Simulation summary

crystal & symmetry & method & estimated Stokes shift for trivalent cerium [eV] & estimated bandwidth of each component of the Ce³⁺ emission doublet at 300 K [meV] \\
\hline
Al2 Ca1 S4 & Fddd, no. 70 & an estimate of Ce³⁺'s light (r2SCAN+U ΔSCF and a learned potential's force constants) & 0.10 & 124 \\
F3 Y1 & P-3c1, no. 165 & an estimate of Ce³⁺'s light (r2SCAN+U ΔSCF and a learned potential's force constants) & 0.35 & 236 \\
Gd2Si4CN6 & P21/c & an estimate of Ce³⁺'s light (PBEsol ΔSCF and a learned potential's force constants) & 0.24 & 207 \\
Ba1 Mg2 O7 Si2 & Cmcm, no. 63 & an estimate of Ce³⁺'s light (r2SCAN+U ΔSCF and a learned potential's force constants) & 0.39 & 247 \\
Gd1 I6 Tl3 & C2, no. 5 & an estimate of Ce³⁺'s light (PBEsol ΔSCF and a learned potential's force constants) & 0.15 & 146 \\
La2 Mg1 O6 Sn1 & R-3, no. 148 & an estimate of Ce³⁺'s light (PBEsol ΔSCF and a learned potential's force constants) & 0.24 & 199 \\
F5 Sr1 Y1 & C2/c, no. 15 & an estimate of Ce³⁺'s light (r2SCAN+U ΔSCF and a learned potential's force constants) & 0.30 & 222 \\
norsethite BaMg(CO3)2 & R-3c, no. 167 & an estimate of Ce³⁺'s light (r2SCAN+U ΔSCF and a learned potential's force constants) & 0.30 & 214 \\